Ti5Mo2C3N4 (space group No. 44), (100) biaxial strain, ε = -1.5% | PBEsol | longest distance from C to its first shell of neighbours 2.187 Å | strain normal to the (100) plane 0.964 %
In3GaTe2Se2 (space group No. 156), +1% biaxial strain in (0001), no Poisson relaxation | PBE+D3(BJ) (remark: doubtful: the gap is so narrow that the bands may be crossed or inverted) | calculated smallest direct gap 0.111 eV
SnF2 (space group No. 225) | WC (remark: doubtful: it includes the strain energy of another functional's geometry) | energy relative to the P41212 structure 62.55 meV/atom
rock-salt CrN (space group Fm-3m) | PW91+SOC (remark: not the ground state) | density of states at the Fermi level 1.541 states/eV per atom | mean Fermi velocity 1.870 10⁵ m/s | largest spin moment on one atom 2.233 μB [expt.: ordered moment 2.4 μB (for Cr, in the orthorhombic phase below the Néel point, by neutron diffraction)]
KCO2 (space group No. 12) | r2SCAN | volume 15.1 Å³ per atom [expt.: KCO2 (Pbam): volume 14.35 Å³/atom (diffraction)]
RuCrCN (space group P63mc) | LAK (remark: doubtful: it includes the strain energy of another functional's geometry) | formation energy 0.33 eV per atom
Pb2ZnF6 (space group I4/mmm), at 7.5 GPa | rVV10 | hole mass (harmonic mean over directions) 1.185 m_e
MoVS4 (space group No. 187), (0001) biaxial strain, ε = +1% | PBEsol | density of states within about 0.2 eV of the Fermi level 0.358 states/eV per atom | spin polarisation near the Fermi level -34.78 % | largest spin moment on one atom 0.741 μB
K2Na3Ag3Se4 (space group No. 8), (001) biaxial strain, ε = -1% | PBE | energy relative to the unstrained cell 0.924 meV/atom | mean in-plane stress, positive in tension -0.464 GPa
NaCuH2S2 (space group No. 5) | r2SCAN (remark: without LO-TO splitting) | highest zone-center phonon frequency 2563 cm⁻¹
hP12-WB2, (10-10) biaxial strain, ε = -0.8% | PBEsol | density of states within about 0.4 eV of the Fermi level 0.265 states/eV per atom
WMoO6 (space group Amm2), +1.2% shear strain between [100] and [010] | GW (G0W0@PBE) | calculated smallest direct gap 2.418 eV